| crystal | space group | theory | result | measured |
|---|---|---|---|---|
| Cs2CoSiO4 | Cmc21 | GGA-PBE | largest atomic moment 2.29 μB; magnetisation 0.00 T; lead of parallel spins over the best other order -8 meV per magnetic atom | - |
| Sc2BaS4 | R-3m | GGA-PBE | magnetic moment 0.00 μB/atom | - |
| BeRe6B2 | Fddd | r²SCAN | magnetic moment 0.00 μB/atom | - |
| Ag3TlS2 | P-3m1 | HSE | volume 28.3 Å³/atom | Ag3TlS2 (Pbcn): volume = 21.01 Å³/atom (diffraction) |